Pd16Ta6Si7 (#225); DFT (r2SCAN); energy of formation -0.5 eV/atom
CuTe (#12), spin-restricted; DFT (r2SCAN); energy of formation -0.1 eV/atom; vs experiment: CuTe (Pmmn): formation enthalpy = -6 kcal/mol (298 K)
SrTl4TeSe2 (#140); r2SCAN+rVV10; energy of formation -0.9 eV/atom
InMn7Ag7GdF48 (#1); r2SCAN+U; energy of formation -2.3 eV/atom
TlSc13Te20 (C2/m); r2SCAN+rVV10; energy of formation -1.4 eV/atom
Ti4Au4C3 (P-6m2); DFT (r2SCAN); energy of formation -0.7 eV/atom
SnS2 (#122); r2SCAN+rVV10; energy of formation -0.4 eV/atom; vs experiment: SnS2 (P-3m1): formation enthalpy = -40 kcal/mol (298 K)
TlCl (I41/amd); r2SCAN+rVV10; energy of formation -1.2 eV/atom; vs experiment: TlCl (Pm-3m): formation enthalpy = -1.062 eV/atom (298 K)
Al11Ir7Os3 (#160); DFT (r2SCAN); energy of formation -0.9 eV/atom
Zr4Bi4BaRb5CsO18 (#10); DFT (r2SCAN); energy of formation -2.4 eV/atom
SrCaBiTaO6 (R3); DFT (r2SCAN); energy of formation -2.8 eV/atom
Ba15V32Sb2O128Se15 (#1); DFT (r2SCAN); energy of formation -2.3 eV/atom
Ba5B18 (P4/mmm); r2SCAN+rVV10; energy of formation -0.4 eV/atom
Mo8Sc3N16 (#10); DFT (r2SCAN); energy of formation -0.9 eV/atom
W3Lu2O12 (#60); hybrid DFT (HSE06); energy of formation -2.7 eV/atom
alpha-MnTe (#194); DFT (r2SCAN); energy of formation -0.6 eV/atom; vs experiment: formation enthalpy = -111.3 kJ/mol (powder, 298 K, calorimetry)